1. tetragonal rutile SnO<sub>2</sub>: DFT-r2SCAN (remark: without LO-TO splitting) top zone-centre optical mode 765 cm^-1; vs observed: highest zone-centre phonon 777 cm⁻¹ (rutile, single crystal, B2g mode)
2. Pt1 S2 (Fd-3m), with the lattice vectors of SnS<sub>2</sub>: PET-OMat-S (machine-learned potential) (remark: without LO-TO splitting) top zone-centre optical mode 334 cm^-1; vs observed: Pt1 S2 (P-3m1): highest zone-centre phonon 343 cm⁻¹ (film, Raman)
3. α-Ti (P63/mmc), +2.25% uniaxial strain along [0001], other dimensions held: DFT-PBEsol (remark: without LO-TO splitting) top zone-centre optical mode 168 cm^-1
4. Cd1 Se1, sheet: PET-OMAD-S (machine-learned potential) (remark: without LO-TO splitting) top zone-centre optical mode 222 cm^-1
5. Mo4Nb2N3 (C2/m): MACE-MPA-0 (machine-learned potential) (remark: without LO-TO splitting) top zone-centre optical mode 487 cm^-1
6. B2 TiZn (Pm-3m): DFT-PBEsol (remark: without LO-TO splitting) top zone-centre optical mode 234 cm^-1
7. TiSnS2Se2 (P3m1): MACE-MPA-0+D3(BJ) (machine-learned potential) (remark: without LO-TO splitting) top zone-centre optical mode 328 cm^-1
8. O1 Sn1, sheet: DFT-PBEsol (remark: without LO-TO splitting) top zone-centre optical mode 523 cm^-1
9. Ge2Si5C5 (Cm): SevenNet-0 (machine-learned potential) (remark: without LO-TO splitting) top zone-centre optical mode 1237 cm^-1
10. Nb1 Si4 Ti3 (Pmmm): PET-OMAD-S (machine-learned potential) (remark: without LO-TO splitting) top zone-centre optical mode 390 cm^-1
11. ordered Sn<sub>0.5</sub>Si<sub>0.5</sub>C (R3m): BLYP (remark: without LO-TO splitting) top zone-centre optical mode 762 cm^-1
12. Ge1 I4 Zn1, sheet: DFT-PBEsol (remark: without LO-TO splitting) top zone-centre optical mode 191 cm^-1
13. Mo1 S2, sheet, in-plane strain: +2.4%, biaxial: DFT (LDA) (remark: without LO-TO splitting) top zone-centre optical mode 467 cm^-1
14. CrTaO4 (Cmmm), -3% biaxial strain in the (001) plane: DFT-PBE (remark: without LO-TO splitting) top zone-centre optical mode 836 cm^-1
15. ordered W<sub>0.5</sub>Mo<sub>0.5</sub>Te<sub>2</sub> (P-6m2), +1.5% (0001) biaxial strain: rev-vdW-DF2 (remark: without LO-TO splitting) top zone-centre optical mode 280 cm^-1
16. hexagonal La<sub>2</sub>O<sub>2</sub>S (P-3m1), (11-20) plane strained biaxially by +2.4%, remaining dimensions unchanged: PET-OMat-S (machine-learned potential) (remark: without LO-TO splitting) top zone-centre optical mode 381 cm^-1
17. wurtzite AlP: DFT-PBEsol (remark: without LO-TO splitting) top zone-centre optical mode 434 cm^-1
18. rock-salt ScS (Fm-3m), -0.75% (110) biaxial strain: BLYP (remark: without LO-TO splitting) top zone-centre optical mode 282 cm^-1
19. ordered Si<sub>0.5</sub>Ge<sub>0.5</sub> (I-4m2): DFT-PBEsol (remark: without LO-TO splitting) top zone-centre optical mode 471 cm^-1; vs observed: Si0.5Ge0.5 (diamond-type random alloy, Fd-3m): highest zone-centre phonon 490 cm⁻¹ (film, 300 K, Raman scattering)
20. rock-salt BaTe (Fm-3m), uniaxially strained by -4.5% along [111]: DFT-PBEsol (remark: without LO-TO splitting) top zone-centre optical mode 100 cm^-1
21. HfO2 (I41/amd), on the lattice of TiO2: DFT-PBEsol (remark: without LO-TO splitting) top zone-centre optical mode 890 cm^-1; vs observed: unstrained HfO2 (P21/c): highest zone-centre phonon 773 cm⁻¹ (Raman scattering)
22. NbPb2CGe2 (P3m1): PET-OMat-S (machine-learned potential) (remark: without LO-TO splitting) top zone-centre optical mode 726 cm^-1
23. B2 YZn (Pm-3m): DFT-PBEsol (remark: without LO-TO splitting) top zone-centre optical mode 148 cm^-1
24. Co1 Ga1 Re2 (Fm-3m): DFT-PBEsol (remark: without LO-TO splitting) top zone-centre optical mode 245 cm^-1